DFT results

Q: What does PET-OMAD-S+D3(BJ) (machine-learned potential) give for sulfur(VI) oxide (space group No. 14) (+3% biaxial strain in the (010) plane)?
A: The volume is 14.1 Å³/atom.
Experimentally, unstrained SO3 (P21/c) has a volume of 13.78 Å³/atom (diffraction).

Q: What does rVV10 give for Hf2TaVS4Se4 (space group C2/m)?
A: The volume is 22.6 Å³/atom.

Q: What does DFT-HSE06 give for MgHf3N4 (space group No. 221)?
A: The theoretical energy gap is 0.00 eV.

Q: What does TM give for AgGa3 (space group No. 123)?
A: The enthalpy of formation is 0.02 eV atom⁻¹.